Calculated properties

SOGGA gives the nickel palladium silicide Ni₂Pd₂Si (space group Cmmm) (1 + 1 superlattice) a volume of 13.0 Å³ per atom.
LDA (VWN) predicts that Pb₃SnSeSTe₂ (space group Cm) (1 + 1 superlattice) has a calculated band gap of 0.55 eV.
HSE06+D3(BJ) predicts that a sheet of Ti2PSe2 (remark: doubtful: it includes the strain energy of another functional's geometry) has a formation energy of -1.19 eV per atom.
DFT-r2SCAN gives the cobalt palladium platinum silicide CoPdPt₆Si₄ (space group Pm) (remark: doubtful: it includes the strain energy of another functional's geometry) a formation energy of -0.59 eV per atom.
DFT-HSE06 gives ordered Fe₃Si₀.₅Ge₀.₅ (space group P4̄m2) (2 + 2 superlattice) a net magnetic moment of 2.09 μB per atom.
SevenNet-0 (machine-learned potential) predicts that Ca₂LuGeN (space group P4/mmm) has a bulk modulus of 80 GPa.
PET-OMAD-S (machine-learned potential) predicts that intermetallic Ti₆AgAu (space group Pm3̄) (1 + 1 superlattice) has a formation energy of -0.21 eV per atom.
HSE06+D3 gives InHS (space group P1̄) a density of 3.611 g/cm³, a mean distance to the nearest neighbour of 1.926 Å, a lattice constant a of 3.874 Å, a lattice constant b of 3.874 Å, a lattice constant c of 10.47 Å and a mean distance from S to its 3 nearest neighbours of 2.517 Å.
DFT-HSE06 predicts that the rubidium scandium sulfide RbScS₂ (space group R3m) (remark: doubtful) has a hole mass (harmonic mean over directions) of 0.558 m_e.
HSE06+BSE predicts that the yttrium tantalum niobium oxide Y₂TaNbO₈ (space group I4̄) (1 + 1 superlattice) has a binding energy of the lowest direct exciton of 1.047 eV, a reflectance at 589 nm of 13.81 % and a refractive index at 589 nm of 2.183.
DFT-PBEsol predicts that intermetallic Nb₂Ir₃Ru₃ (space group P6̄m2) (1 + 1 superlattice) has a transverse speed of sound in a polycrystal of 3.322 km/s and an elastic Debye temperature of 452.2 K.
DFT-PBEsol gives intermetallic Fe₂MnPt₂Ni (space group P4mm) (remark: not the ground state) a density of states within about 0.4 eV of the Fermi level of 0.888 states/eV per atom, a spin polarisation near the Fermi level of -25.70 % and a largest spin moment on one atom of 3.429 μB.
SevenNet-l3i5 (machine-learned potential) predicts that Zr₈NiPtAlGa (space group P422) (1 + 1 superlattice) has a formation energy of -0.45 eV per atom.
DFT-HSE06 predicts that CsKTlGaPb₂ (space group Pmm2) (1 + 1 superlattice) has a calculated band gap of 0.00 eV.
DFT-HSE06 predicts that intermetallic Sc₄RuCo (space group I422) has a density of states within about 0.4 eV of the Fermi level of 0.706 states/eV per atom.
DFT-PBEsol gives BaEuZn₄Si₃Ge (space group Cm) (2 + 2 superlattice) a net magnetic moment of 0.69 μB per atom.
PET-OMAD-S (machine-learned potential) gives intermetallic V₄PdIn (space group Cmmm) a formation energy of -0.10 eV per atom.
DFT-HSE06 gives the lead tin telluride PbSnTe₂ (space group R3m) a calculated band gap of 0.69 eV.
SevenNet-0 (machine-learned potential) gives intermetallic Cr₆CuPt (space group P4̄m2) (2 + 2 superlattice) a formation energy of 0.01 eV per atom.
RPA@r2SCAN predicts that AlB2-type WB2 (space group P6/mmm) has a formation energy of -0.06 eV per atom.
DFT-r2SCAN gives Co2NiCuAl2In2 (space group Pmm2) (1 + 1 superlattice) (remark: doubtful: it includes the strain energy of another functional's geometry) a formation energy of -0.13 eV per atom.
MACE-MPA-0 (machine-learned potential) predicts that Rb₂KCu₃AsP (space group R3m) has a formation energy of -0.27 eV per atom.
PET-OMat-S (machine-learned potential) predicts that CoPdPt₆Si₂Ge₂ (space group P1) (2 + 2 superlattice) has a bulk modulus of 142 GPa.
SevenNet-0 (machine-learned potential) gives Cr₂Ru₂Fe₂InGa (space group P4̄m2) (1 + 1 superlattice) a volume of 13.7 Å³ per atom.
DFT-HSE06 predicts that Cd₂HgSe₂Te (space group Imm2) has a formation energy of -0.57 eV per atom.
DFT-r2SCAN gives Pd3Al (space group Pm-3m) a volume of 14.5 Å³ per atom.
When BAs (F-43m) is measured, the band gap is 1.82 eV (cubic (zinc blende), single crystal, 300 K, UV-visible absorption). DFT-HSE06 gives cubic BAs (space group F-43m) a calculated band gap of 1.86 eV.
r2SCAN+D3(BJ) gives a sheet of NiO2 a calculated smallest direct gap of 2.073 eV.
DFT-r2SCAN predicts that intermetallic CdTiAlGa (space group Pmm2) (2 + 2 superlattice) has a bulk modulus of 105 GPa.
PET-OMat-S (machine-learned potential) gives intermetallic Fe₃Co₃Ni₂ (space group P2/c) (2 + 2 superlattice) a volume of 11.2 Å³ per atom.
PET-MAD-S 1.6 (machine-learned potential) gives ordered Mg₀.₅Cd₀.₅At₂ (space group P222₁) (2 + 2 superlattice) (remark: doubtful: it relaxed to a cell whose proportions differ from the given one's by over 8%) a formation energy of -0.89 eV per atom.
DFT-PBEsol gives the lanthanum nickel copper silicide LaNiCuSi₂ (space group P4/nmm) a formation energy of -0.75 eV per atom.